DFT results

Formula, Space group, System, Functional, Remark, Result, experiment
TaW7, "I4/mmm, #139", -, GFN1-xTB (tight binding), -, elastic stiffness constant C44 201.3 GPa; Poisson's ratio from the Hill-averaged bulk and shear moduli 0.294; isotropic aggregate V_P 5.364 km s⁻¹; isotropic aggregate V_S 2.899 km s⁻¹; θ_D from the mean sound velocity 377.7 K, -
K2TiBr6, "I4/m, #87", -, PET-OMat-S+D3(BJ) (machine-learned potential), -, elastic stiffness constant C44 6.71 GPa; Poisson's ratio from the Hill-averaged bulk and shear moduli 0.325; isotropic aggregate V_P 2.565 km s⁻¹; isotropic aggregate V_S 1.305 km s⁻¹; θ_D from the mean sound velocity 139.5 K, -
AgLaSe2, "R-3m, #166", -, MACE-MPA-0 (machine-learned potential), -, elastic stiffness constant C44 10.80 GPa; Poisson's ratio from the Hill-averaged bulk and shear moduli 0.360; isotropic aggregate V_P 3.335 km s⁻¹; isotropic aggregate V_S 1.560 km s⁻¹; θ_D from the mean sound velocity 175.6 K, -
Sc6ZnTe2, "P-62m, #189", -, PET-OMat-S (machine-learned potential), -, elastic stiffness constant C44 51.78 GPa; Poisson's ratio from the Hill-averaged bulk and shear moduli 0.281; isotropic aggregate V_P 4.921 km s⁻¹; isotropic aggregate V_S 2.714 km s⁻¹; θ_D from the mean sound velocity 318.6 K, -
TbInS2, "R-3m, #166", -, MACE-MPA-0 (machine-learned potential), -, elastic stiffness constant C44 14.79 GPa; Poisson's ratio from the Hill-averaged bulk and shear moduli 0.243; isotropic aggregate V_P 3.460 km s⁻¹; isotropic aggregate V_S 2.017 km s⁻¹; θ_D from the mean sound velocity 223.4 K, -
Cu7Pb, "I4/mmm, #139", with the lattice vectors of Fe7Pb, MACE-MPA-0 (machine-learned potential), "doubtful: a control may not isolate what it is meant to, or may not be quite as described", elastic stiffness constant C44 -130.1 GPa, -
Ba3Hf2S7, I4/mmm, -, PET-OMat-S (machine-learned potential), -, elastic stiffness constant C44 25.62 GPa; Poisson's ratio from the Hill-averaged bulk and shear moduli 0.275; isotropic aggregate V_P 4.541 km s⁻¹; isotropic aggregate V_S 2.530 km s⁻¹; θ_D from the mean sound velocity 280.4 K, -
K3Mg2F7, I4/mmm, -, PET-MAD-S 1.6 (machine-learned potential), -, elastic stiffness constant C44 27.59 GPa; Poisson's ratio from the Hill-averaged bulk and shear moduli 0.257; isotropic aggregate V_P 6.094 km s⁻¹; isotropic aggregate V_S 3.487 km s⁻¹; θ_D from the mean sound velocity 481.0 K, -
BaScSiF, P4/nmm, -, SevenNet-0 (machine-learned potential), -, elastic stiffness constant C44 28.30 GPa; Poisson's ratio from the Hill-averaged bulk and shear moduli 0.311; isotropic aggregate V_P 4.368 km s⁻¹; isotropic aggregate V_S 2.286 km s⁻¹; θ_D from the mean sound velocity 261.5 K, -
Ge4SSe2Te, R3m, -, PET-MAD-S 1.6 (machine-learned potential), -, elastic stiffness constant C44 33.77 GPa; Poisson's ratio from the Hill-averaged bulk and shear moduli 0.215; isotropic aggregate V_P 3.426 km s⁻¹; isotropic aggregate V_S 2.064 km s⁻¹; θ_D from the mean sound velocity 235.2 K, -
Cs2NiBrCl5, "I4mm, #107", -, PET-OMat-S (machine-learned potential), -, elastic stiffness constant C44 3.64 GPa; Poisson's ratio from the Hill-averaged bulk and shear moduli 0.336; isotropic aggregate V_P 2.246 km s⁻¹; isotropic aggregate V_S 1.117 km s⁻¹; θ_D from the mean sound velocity 117.2 K, -
MgAg2HfSe4, "I-4, #82", -, PET-OMat-S (machine-learned potential), -, elastic stiffness constant C44 14.52 GPa; Poisson's ratio from the Hill-averaged bulk and shear moduli 0.384; isotropic aggregate V_P 3.327 km s⁻¹; isotropic aggregate V_S 1.444 km s⁻¹; θ_D from the mean sound velocity 160.2 K, -
FePtPd2, "P3m1, #156", -, SevenNet-l3i5 (machine-learned potential), -, elastic stiffness constant C44 29.77 GPa; Poisson's ratio from the Hill-averaged bulk and shear moduli 0.370; isotropic aggregate V_P 4.362 km s⁻¹; isotropic aggregate V_S 1.979 km s⁻¹; θ_D from the mean sound velocity 271.7 K, -
Ti2CrMo, "P4/mmm, #123", -, MACE-MPA-0 (machine-learned potential), -, elastic stiffness constant C44 10.92 GPa; Poisson's ratio from the Hill-averaged bulk and shear moduli 0.413; isotropic aggregate V_P 4.851 km s⁻¹; isotropic aggregate V_S 1.863 km s⁻¹; θ_D from the mean sound velocity 254.3 K, -
FeCo2Ni9, "P4/mmm, #123", -, r2SCAN meta-GGA, -, elastic stiffness constant C44 136.8 GPa; max. atomic spin moment m_s 3.190 μ_B; orbital magnetic moment of the most magnetic element 0.053 μ_B, -
Fe2Co4AlIn, P4/nmm, -, SevenNet-l3i5 (machine-learned potential), -, elastic stiffness constant C44 90.63 GPa; Poisson's ratio from the Hill-averaged bulk and shear moduli 0.367; isotropic aggregate V_P 5.826 km s⁻¹; isotropic aggregate V_S 2.667 km s⁻¹; θ_D from the mean sound velocity 385.8 K, -
Sr3PtIn3Sn2, "P-62m, #189", -, PET-OMat-S (machine-learned potential), -, elastic stiffness constant C44 32.56 GPa; Poisson's ratio from the Hill-averaged bulk and shear moduli 0.287; isotropic aggregate V_P 3.256 km s⁻¹; isotropic aggregate V_S 1.781 km s⁻¹; θ_D from the mean sound velocity 193.3 K, -
SrCa2As2, P-3m1, -, SevenNet-0 (machine-learned potential), -, elastic stiffness constant C44 20.05 GPa; Poisson's ratio from the Hill-averaged bulk and shear moduli 0.338; isotropic aggregate V_P 3.774 km s⁻¹; isotropic aggregate V_S 1.868 km s⁻¹; θ_D from the mean sound velocity 198.9 K, -
Zn4Hg2S5Se, P3m1, -, Stillinger-Weber (force field), -, elastic stiffness constant C44 21.17 GPa; Poisson's ratio from the Hill-averaged bulk and shear moduli 0.359; isotropic aggregate V_P 4.484 km s⁻¹; isotropic aggregate V_S 2.103 km s⁻¹; θ_D from the mean sound velocity 252.1 K, -
Zr3Co2Sn3, "P-62m, #189", -, PET-OMat-S (machine-learned potential), -, elastic stiffness constant C44 67.20 GPa; Poisson's ratio from the Hill-averaged bulk and shear moduli 0.321; isotropic aggregate V_P 4.586 km s⁻¹; isotropic aggregate V_S 2.356 km s⁻¹; θ_D from the mean sound velocity 292.7 K, -
wurtzite HgTe, -, -, SOGGA, -, elastic stiffness constant C44 11.54 GPa; Poisson's ratio from the Hill-averaged bulk and shear moduli 0.357; isotropic aggregate V_P 2.775 km s⁻¹; isotropic aggregate V_S 1.309 km s⁻¹; θ_D from the mean sound velocity 135.2 K, "HgTe (F-43m): Poisson's ratio 0.344 (isotropic average of measured elastic constants), longitudinal speed of sound 2.76 km/s (298 K), Debye temperature 147.5 K"
CdGa2O4, "R3m, #160", -, SevenNet-0 (machine-learned potential), -, elastic stiffness constant C44 24.36 GPa; Poisson's ratio from the Hill-averaged bulk and shear moduli 0.402; isotropic aggregate V_P 5.627 km s⁻¹; isotropic aggregate V_S 2.276 km s⁻¹; θ_D from the mean sound velocity 335.2 K, -
TiAgGa, "P63/mmc, #194", -, MACE-MPA-0 (machine-learned potential), -, elastic stiffness constant C44 30.02 GPa; Poisson's ratio from the Hill-averaged bulk and shear moduli 0.340; isotropic aggregate V_P 4.374 km s⁻¹; isotropic aggregate V_S 2.152 km s⁻¹; θ_D from the mean sound velocity 282.9 K, -
Ti2SnN, P63/mmc, -, PET-MAD-S 1.6 (machine-learned potential), -, elastic stiffness constant C44 75.45 GPa; Poisson's ratio from the Hill-averaged bulk and shear moduli 0.283; isotropic aggregate V_P 5.750 km s⁻¹; isotropic aggregate V_S 3.163 km s⁻¹; θ_D from the mean sound velocity 431.0 K, -
Ta2MnFeIr2Al2, "P-4m2, #115", -, DFT (PBEsol), -, elastic stiffness constant C44 127.9 GPa; Poisson's ratio from the Hill-averaged bulk and shear moduli 0.307; isotropic aggregate V_P 5.377 km s⁻¹; isotropic aggregate V_S 2.835 km s⁻¹; θ_D from the mean sound velocity 392.5 K, -
V2Mn3Au, "P63/mmc, #194", -, MACE-MPA-0 (machine-learned potential), -, elastic stiffness constant C44 14.80 GPa; Poisson's ratio from the Hill-averaged bulk and shear moduli 0.433; isotropic aggregate V_P 4.490 km s⁻¹; isotropic aggregate V_S 1.547 km s⁻¹; θ_D from the mean sound velocity 220.8 K, -
SrAg2SeTe, "P3m1, #156", -, PET-OMAD-S (machine-learned potential), -, elastic stiffness constant C44 3.86 GPa; Poisson's ratio from the Hill-averaged bulk and shear moduli 0.402; isotropic aggregate V_P 3.071 km s⁻¹; isotropic aggregate V_S 1.244 km s⁻¹; θ_D from the mean sound velocity 141.7 K, -
BiOF, "R-3m, #166", with the lattice vectors of HoOF, SevenNet-0 (machine-learned potential), -, elastic stiffness constant C44 37.04 GPa; Poisson's ratio from the Hill-averaged bulk and shear moduli 0.432; isotropic aggregate V_P 5.332 km s⁻¹; isotropic aggregate V_S 1.840 km s⁻¹; θ_D from the mean sound velocity 263.5 K, -
Ti3Co2Cu, P4/mmm, -, EAM (force field), -, elastic stiffness constant C44 87.84 GPa; Poisson's ratio from the Hill-averaged bulk and shear moduli 0.383, -
SrBi4O6Br2, "I4/mmm, #139", -, HSE06+D3(BJ), -, elastic stiffness constant C44 31.90 GPa; Poisson's ratio from the Hill-averaged bulk and shear moduli 0.236, -
In2Ga3P4Sb, R3m, -, BEEF-vdW, -, elastic stiffness constant C44 30.98 GPa; Poisson's ratio from the Hill-averaged bulk and shear moduli 0.258; empirically estimated Vickers hardness 5.039 GPa; isotropic aggregate V_P 4.758 km s⁻¹; isotropic aggregate V_S 2.719 km s⁻¹; θ_D from the mean sound velocity 306.9 K, -
ZnAl4P4S, R3m, -, SevenNet-0 (machine-learned potential), -, elastic stiffness constant C44 27.33 GPa; Poisson's ratio from the Hill-averaged bulk and shear moduli 0.332; isotropic aggregate V_P 6.766 km s⁻¹; isotropic aggregate V_S 3.390 km s⁻¹; θ_D from the mean sound velocity 412.9 K, -